{"formula": "L21 Co₂MnSn", "xc": "vdW-DF2", "average volume per atom [A^3/atom]": 14, "observed": "volume 13.57 Å³/atom (diffraction)"}
{"formula": "PrLuSe₃", "sg": "Cmcm", "xc": "DFT-PBEsol", "average volume per atom [A^3/atom]": 25, "observed": "volume 25.67 Å³/atom (193 K, diffraction)"}
{"formula": "Na₂In₂GeSe₆", "sg": "Cc", "xc": "optB86b-vdW", "average volume per atom [A^3/atom]": 29, "observed": "volume 28.33 Å³/atom (293 K, diffraction)"}
{"formula": "LaNiO2", "sg": "P4/mmm", "xc": "HSEsol", "average volume per atom [A^3/atom]": 13}